First-principles data

DFT-r2SCAN run on SrGeNb2O8 in C2/m, no. 12 finished: cell volume per atom = 15.0 Å^3/atom
DFT-HSE06 run on Ba2SrCa7Zn2 in I4mm finished: density of electronic states g(E) within roughly 0.4 eV on either side of the Fermi level = 0.905 states/eV per atom
SOGGA run on copper chromium oxide CuCrO2 in Cmcm, no. 63 finished: cell volume per atom = 10.4 Å^3/atom; vs observed: CuCrO2 (R-3m): volume = 10.91 Å³/atom (diffraction)
DFT-PBEsol run on TiCo5 in P-62m finished: density of electronic states g(E) within roughly 0.2 eV on either side of the Fermi level = 1.098 states/eV per atom, electron spin polarization in an energy window around E_F = -42.93 %, polycrystalline shear modulus in the Voigt-Reuss-Hill approximation = 95.45 GPa, E_Hill = 250.7 GPa, elastic constant C11 = 338.4 GPa, elastic constant C12 = 181.9 GPa